Calculated properties

r2SCAN+rVV10 predicts that Rb2CsP (#186) has a mean atomic volume of 41.0 Å3/atom.

hybrid DFT (HSE06) gives perovskite MnHgO3 a redshift of the HSE06 gap Eg upon FM alignment of the moments of 0.19 eV and a HSE06 band gap in the ferromagnetic state of 0.93 eV.

r2SCAN+rVV10 gives PbTlF3 (#33) a formation enthalpy of -2.26 eV per atom.

r2SCAN+U predicts that Cr3Li5O8 (#22) has a density of 3.95 g cm⁻³ and an electronic DOS g(EF) of 0.206 per eV per atom.

DFT (r2SCAN) gives RbSc(SO4)2 (P-3c1) a density of 2.94 g cm⁻³, a decomposition energy (negative if stable) of -22 meV/atom and an E_coh of 5.00 eV per atom.

r2SCAN+rVV10 gives Cs2KCdCl5 (Pmc21) a formation enthalpy of -2.03 eV per atom.

DFT (r2SCAN) gives HfB2O5 (#125) a clamped-ion permittivity ε∞ computed with the r2SCAN functional of 3.42.

r2SCAN+U gives U5O13 (Pmmm) a modulus of elasticity in shear of 48 GPa and an E-modulus of 131 GPa.

DFT-PBE predicts that FeAl3 (iron trialuminide) (#136) (compare: mixture) has a volume per atom (PBE) of 15.63 Å3/atom and a formation energy ΔEf at the Perdew–Burke–Ernzerhof level of -0.323 eV per atom. Measurements on FeAl3 (C2/m) find a formation enthalpy of -112.1 kJ/mol, or -0.29054 eV/atom (298 K).

DFT-PBE gives perovskite TiYO3 (#62) a computed Eg of 0.00 eV. Experiment gives it a band gap of 1.0 eV (orthorhombic perovskite, Mott gap).

DFT (r2SCAN) predicts that ZnLi2B2O5 (#1) has a formation enthalpy of -2.34 eV per atom.

DFT (r2SCAN) gives KBePO4 (potassium beryllium phosphate) (#33) a mean atomic volume of 12.5 Å3/atom. Measurements on it find a volume of 12.51 Å³/atom (diffraction).